{"formula": "CaCdZnS3", "sg": "P3m1", "case": "+2% biaxial strain in the (0001) plane, other dimensions held", "xc": "PBE", "remark": "without LO-TO splitting", "top zone-centre optical mode [cm-1]": 314}
{"formula": "Al₄TeSeS₂", "sg": "P3m1", "case": "at 6 GPa", "xc": "PET-OMAD-S+D3(BJ) (machine-learned potential)", "remark": "without LO-TO splitting", "top zone-centre optical mode [cm-1]": 510}
{"formula": "Sc2InAl2N5", "sg": "R-3m", "xc": "PBEsol", "remark": "without LO-TO splitting", "top zone-centre optical mode [cm-1]": 709}
{"formula": "anatase HfO2", "sg": "I41/amd", "case": "-1% biaxial strain in the (001) plane", "xc": "r2SCAN", "remark": "without LO-TO splitting", "top zone-centre optical mode [cm-1]": 692, "lab value": "unstrained HfO2 (P21/c): highest zone-centre phonon = 773 cm⁻¹ (Raman scattering)"}
{"formula": "Pt₄AuCuSn₂", "sg": "Amm2", "xc": "PET-OMat-S (machine-learned potential)", "remark": "without LO-TO splitting", "top zone-centre optical mode [cm-1]": 172}
{"formula": "alpha-Ti", "case": "+0.8% biaxial strain in the (0001) plane", "xc": "MEAM (force field)", "remark": "without LO-TO splitting", "top zone-centre optical mode [cm-1]": 256}
{"formula": "HfVN₂", "sg": "P-6m2", "case": "+2.4% biaxial strain in the (0001) plane", "xc": "PBEsol", "remark": "without LO-TO splitting", "top zone-centre optical mode [cm-1]": 657}
{"formula": "ZnSnN₂", "sg": "P3m1", "xc": "SevenNet-l3i5 (machine-learned potential)", "remark": "without LO-TO splitting", "top zone-centre optical mode [cm-1]": 607}
{"formula": "6H-ZnS", "sg": "P6₃mc", "case": "-4.5% uniaxial strain along [0001], other dimensions held", "xc": "PBE", "remark": "without LO-TO splitting", "top zone-centre optical mode [cm-1]": 349, "lab value": "unstrained ZnS (F-43m): highest zone-centre phonon = 278 cm⁻¹ (at 16 K, by Raman scattering)"}
{"formula": "CuPt-ordered In₀.₅Ga₀.₅As", "sg": "R3m", "xc": "MACE-MPA-0 (machine-learned potential)", "remark": "without LO-TO splitting", "top zone-centre optical mode [cm-1]": 238}
{"formula": "ordered Ru₂Ge₀.₅Si₀.₅", "sg": "P-6m2", "xc": "MACE-MPA-0 (machine-learned potential)", "remark": "without LO-TO splitting", "top zone-centre optical mode [cm-1]": 309}
{"formula": "Pb₂ZrTiO₆", "sg": "P4/mmm", "xc": "SevenNet-l3i5 (machine-learned potential)", "remark": "without LO-TO splitting", "top zone-centre optical mode [cm-1]": 720}
{"formula": "B2 W₀.₅Mo₀.₅", "xc": "rev-vdW-DF2", "remark": "without LO-TO splitting", "top zone-centre optical mode [cm-1]": 183}
{"formula": "ordered Ga₀.₅Al₀.₅N", "sg": "P4/mmm", "case": "on the lattice of ScAlN2", "xc": "r2SCAN", "remark": "without LO-TO splitting", "top zone-centre optical mode [cm-1]": 562}
{"formula": "AlAsO₄", "sg": "I-4", "case": "-2% uniaxial strain along [001]", "xc": "PBEsol", "remark": "without LO-TO splitting", "top zone-centre optical mode [cm-1]": 948}
{"formula": "monoclinic InSe", "sg": "C2/m", "xc": "r2SCAN+rVV10", "remark": "without LO-TO splitting", "top zone-centre optical mode [cm-1]": 220, "lab value": "InSe (γ (3R), R3m): highest zone-centre phonon = 225 cm⁻¹ (single crystal, A1 nonpolar mode, Raman scattering)"}
{"formula": "GeSSe", "case": "atomically thin sheet", "xc": "PET-OMAD-S (machine-learned potential)", "remark": "without LO-TO splitting", "top zone-centre optical mode [cm-1]": 364}
{"formula": "zinc-blende InAs", "sg": "F-43m", "case": "+2% uniaxial strain along [111], other dimensions held", "xc": "PBEsol", "remark": "without LO-TO splitting", "top zone-centre optical mode [cm-1]": 204, "lab value": "unstrained InAs (zinc blende, F-43m): highest zone-centre phonon = 218.7 cm⁻¹ (300 K, micro-Raman backscattering)"}
{"formula": "SrLi₂Si₂", "sg": "I4/mmm", "xc": "PBE", "remark": "without LO-TO splitting", "top zone-centre optical mode [cm-1]": 424}
{"formula": "CdI2-type PtSe₂", "case": "-3% biaxial strain in the (0001) plane, other dimensions held", "xc": "optB88-vdW", "remark": "doubtful: it relaxed to a cell whose proportions differ from the given one's by over 8%; without LO-TO splitting", "top zone-centre optical mode [cm-1]": 223}
{"formula": "Zn₂PBr", "case": "atomically thin sheet", "xc": "WC", "remark": "without LO-TO splitting", "top zone-centre optical mode [cm-1]": 379}
{"formula": "Nb₂V₂CN₃", "sg": "Cmmm", "xc": "PET-MAD-S 1.6 (machine-learned potential)", "remark": "without LO-TO splitting", "top zone-centre optical mode [cm-1]": 769}
{"formula": "Ge3Si5", "sg": "Cmm2", "xc": "Tersoff (force field)", "remark": "without LO-TO splitting", "top zone-centre optical mode [cm-1]": 515}
{"formula": "hcp Cu", "case": "+1.6% biaxial strain in the (0001) plane", "xc": "GFN1-xTB (tight binding)", "remark": "without LO-TO splitting", "top zone-centre optical mode [cm-1]": 152}